WZ InP by CHGNet 0.3.0 (machine-learned potential) -> bulk modulus 40 GPa; vs expt.: InP (F-43m): bulk modulus = 71 GPa (from measured elastic constants)
ordered Ta<sub>0.5</sub>Nb<sub>0.5</sub>N in No. 156 by PET-MAD-S 1.6 (machine-learned potential) -> bulk modulus 239 GPa
Ga<sub>2</sub>NP in No. 115 by DFT (PBE) -> bulk modulus 106 GPa
NaCl-type LuS by PET-MAD-S 1.6 (machine-learned potential) -> bulk modulus 105 GPa
ZnO in No. 216 by DFT (PBEsol) -> bulk modulus 145 GPa; vs expt.: ZnO (P63mc): bulk modulus = 139.9 GPa (ultrasonics)
TiNiCuAl in P4mm by EAM (force field) (remark: doubtful: it relaxed to a cell whose proportions differ from the given one's by over 8%) -> bulk modulus 83 GPa
alpha-quartz SiO<sub>2</sub> by non-SCC DFTB (tight binding) -> bulk modulus 25 GPa; vs expt.: bulk modulus = 36 GPa (quartz, 298 K)
wurtzite BeSe by PET-OMat-S (machine-learned potential) -> bulk modulus 75 GPa; vs expt.: BeSe (F-43m): bulk modulus = 92.2 GPa
GaP in No. 186, cell parameters taken from GaAs by PET-MAD-S 1.6+D3(BJ) (machine-learned potential) -> bulk modulus 49 GPa; vs expt.: unstrained GaP (F-43m): bulk modulus = 88.3 GPa
Zr4CoAg in I422, tetragonal by EAM (force field) -> bulk modulus 115 GPa
Ge2SSe in R-3m by DFT (PBEsol) -> bulk modulus 69 GPa
GaAgCs<sub>2</sub>F<sub>6</sub> in No. 225 by DFT (PBE) -> bulk modulus 41 GPa
ordered MgSe<sub>0.2</sub>Te<sub>0.8</sub> in No. 160 by MACE-MPA-0 (machine-learned potential) -> bulk modulus 39 GPa
MoPbBa<sub>2</sub>O<sub>6</sub> in No. 123 by MACE-MPA-0 (machine-learned potential) -> bulk modulus 96 GPa
CSi<sub>3</sub> in No. 115 by r2SCAN meta-GGA -> bulk modulus 132 GPa
Ti<sub>2</sub>NiPt<sub>3</sub>Si<sub>2</sub> in No. 6 by SevenNet-l3i5 (machine-learned potential) -> bulk modulus 143 GPa